{"formula": "BaAu₂", "sg": "P6/mmm, hexagonal", "xc": "r2SCAN", "total magnetic moment per atom [μ_B/atom]": 0.00}
{"formula": "ordered Mg₀.₅Cd₀.₂₅Zn₀.₂₅S", "sg": "Pmn2₁, orthorhombic", "case": "temperature: 300", "xc": "Boltzmann equation in r2SCAN+rVV10", "orientation-averaged phonon thermal conductivity at 300 K from r²SCAN Boltzmann transport calculations [W m-1 K-1]": 7.74, "worst-direction phonon thermal conductivity kph at 300 K (Boltzmann transport, r2SCAN) [W m-1 K-1]": 6.10, "κph anisotropy ratio (max/min, 300 K, r2SCAN-BTE)": 1.53, "r2SCAN+vdW average phonon linewidth-to-frequency ratio at 300 K [%]": 1.3}
{"formula": "CaCu4P3", "sg": "P4/mmm", "xc": "r2SCAN, from the Fermi surface", "average plasma frequency [eV]": 4.23}
{"formula": "CuHgAuSiS₄", "sg": "I4̄, tetragonal", "xc": "r2SCAN", "formation energy [eV per atom]": -0.36}
{"formula": "CaZn₂Se₃", "sg": "Cc, monoclinic", "xc": "r2SCAN", "total magnetic moment per atom [μ_B/atom]": 0.00}
{"formula": "chalcopyrite CuGaTe₂", "experiment": "band gap 1.2 eV (chalcopyrite, 300 K), band gap 1.24 eV (chalcopyrite), density 5.99 g/cm³ (chalcopyrite)", "xc": "r2SCANh", "computed direct band gap [eV]": 1.33, "computed SOC-corrected band gap [eV]": 1.13, "mass density [g/cm3]": 5.92, "decomposition energy (negative if stable) [meV per atom]": -60}
{"formula": "KErTe₂", "sg": "R3̄m, rhombohedral", "xc": "r2SCAN+rVV10", "bulk elastic modulus [GPa]": 33}
{"formula": "ε-Cu₁₅Si₄", "experiment": "volume 11.99 Å³/atom (diffraction)", "xc": "r2SCAN", "volume per atom [Å3/atom]": 11.7}
{"formula": "antiperovskite Mn₃InN", "sg": "Pm3̄m, cubic", "xc": "G₀W₀@PBEsol", "electron lifetime at 2 eV (G0W0 on PBEsol) [fs]": 2.2, "electron inelastic mean free path at 2 eV (G0W0 on top of PBEsol) [nm]": 0.5, "electron inelastic mean free path at 5 eV (G0W0 on top of PBEsol) [nm]": 0.6, "quasihole lifetime at 2 eV from one-shot GW on top of PBEsol [fs]": 2.7, "hole inelastic mean free path at 2 eV (G0W0 on top of PBEsol) [nm]": 0.5, "ratio of majority-spin to minority-spin electron inelastic mean free paths at 2 eV (G0W0 on PBEsol)": 1.6}
{"formula": "K₂Ni₃Se₄", "sg": "Fddd, orthorhombic", "case": "(001) slab, NM calculation", "xc": "r2SCAN+rVV10", "E_surf [J/m²]": 0.20}
{"formula": "ZnHfO₃", "sg": "R3̄c, rhombohedral", "xc": "r2SCAN with the gap of HSE06, with independent particles", "k_film(365 nm)": 0.00, "365 nm refractive index (RI) of the film": 2.11}
{"formula": "CdAs₂", "sg": "I4₁22, tetragonal", "xc": "r2SCAN+D4", "modulus of elasticity in shear [GPa]": 22, "Young's modulus (Y) [GPa]": 57}
{"formula": "La3AlTe6", "sg": "Cmc21", "case": "(021) surface", "xc": "r2SCAN+rVV10", "E_surf [J/m²]": 0.51}
{"formula": "ScZrN₂", "sg": "P4/mmm, tetragonal", "xc": "phonons alone in r2SCAN, at 300 K", "conduction-electron mean free path at 300 K calculated with r2SCAN plus any correction for spin-orbit interaction [nm]": 10.7, "ρph(300 K) from r2SCAN with any SOC correction [μΩ cm]": 10.69}
{"formula": "ordered Hg₀.₈Cd₀.₂Se", "sg": "I4̄m2, tetragonal", "xc": "HSE06", "total magnetic moment per atom [μ_B/atom]": 0.00}
{"formula": "Al2VO5", "sg": "Cmcm", "xc": "HSE06", "computed direct band gap [eV]": 2.27}
{"formula": "CaO₂", "sg": "I4/mmm, tetragonal", "xc": "evGW0 from r2SCAN", "lowest direct quasiparticle bandgap at the evGW₀ level [eV]": 7.03}
{"formula": "MgRh₆GeAs₃", "sg": "P6̄m2, hexagonal", "xc": "PBEsol", "phonon-limited electrical resistivity at 300 K in the lowest-resistivity direction [μΩ cm]": 59.01, "ratio of the resistivity along the least conductive direction to that along the most conductive": 1.04, "phonon-limited electrical resistivity at 77 K from the Ziman formula [μΩ cm]": 9.68, "temperature coefficient of resistivity (TCR) due to electron-phonon scattering at 300 K [% per K]": 0.361, "Drude scattering time τ at 300 K [fs]": 9.6, "ħω_p (PBEsol) [eV]": 2.90}
{"formula": "TiMoB", "sg": "Cmcm, orthorhombic", "xc": "phonons alone in r2SCAN, at 300 K", "r2SCAN electron mean free path at 300 K [nm]": 9.7}
{"formula": "ordered AgIn₀.₅Ga₀.₅O₂", "sg": "P3̄m1, trigonal", "xc": "HSE06", "volume per atom [Å3/atom]": 13.4}
{"formula": "Tb2Fe3Al", "sg": "P21", "xc": "r2SCAN", "remark": "4f moments left out", "total magnetic moment per atom [μ_B/atom]": 0.00}
{"formula": "Fe₃CrV₄O₁₆", "sg": "P2/m, monoclinic", "xc": "r2SCAN+U, with HSE06's ε∞", "highest optical phonon frequency for q → 0 including the nonanalytic term [cm^-1]": 1015, "birefringence in the static limit": 0.456}
{"formula": "ThCo₂Ga₃", "sg": "P6/mmm, hexagonal", "case": "(112̄1) slab", "xc": "r2SCAN", "E_surf [J/m²]": 1.34}
{"formula": "Ta₆Zn₇", "sg": "R3̄m, rhombohedral", "case": "(101̄1) slab", "xc": "r2SCAN", "E_surf [J/m²]": 2.41}
{"formula": "GaGe₂Sb", "sg": "I4̄2d, tetragonal", "xc": "r2SCAN+rVV10", "remark": "without scattering by electrons", "lattice thermal conductivity κa at 300 K from r2SCAN BTE calculations [W m-1 K-1]": 21.52, "κph(300 K) parallel to b from the Peierls–Boltzmann equation at the r²SCAN level [W m-1 K-1]": 21.52, "r2SCAN BTE lattice thermal conductivity along c at 300 K [W m-1 K-1]": 20.43, "isotopically pure average lattice thermal conductivity at 300 K (r2SCAN, BTE) [W m-1 K-1]": 21.97, "lattice thermal conductivity along the most conductive direction at 300 K (BTE, r2SCAN) [W m-1 K-1]": 21.52}
{"formula": "Zr6ZnPb2", "sg": "P-62m", "xc": "r2SCAN", "bulk elastic modulus [GPa]": 107}
{"formula": "Pd₃Au₂H", "sg": "Imm2, orthorhombic", "case": "(101) slab", "xc": "r2SCAN", "E_surf [J/m²]": 1.14}
{"formula": "La₄Ti₃O₁₂", "sg": "R3̄, rhombohedral", "xc": "G₀W₀@r2SCAN (with r2SCAN's spin-orbit coupling added)", "smallest direct bandgap in single-shot GW (G₀W₀) with spin–orbit effects [eV]": 4.96, "computed G0W0+SOC direct–fundamental gap difference [eV]": 0.00}
{"formula": "zircon-type ScAsO₄", "sg": "I4₁/amd, tetragonal", "xc": "HSE06", "computed energy band gap [eV]": 6.00}
{"formula": "ordered SrSe₀.₇₅S₀.₂₅", "sg": "R3̄m, rhombohedral", "xc": "strained cells' levels (r2SCAN, without spin-orbit coupling)", "hole deformation potential [eV]": 2.3}
{"formula": "CrMnB₂", "sg": "Amm2, orthorhombic", "xc": "PBEsol", "mass density [g/cm3]": 6.58, "decomposition energy (negative if stable) [meV per atom]": 21, "density of states at the Fermi level [per eV per atom]": 0.52}
{"formula": "FeTiTe", "sg": "F4̄3m, cubic", "xc": "r2SCAN", "bulk elastic modulus [GPa]": 157}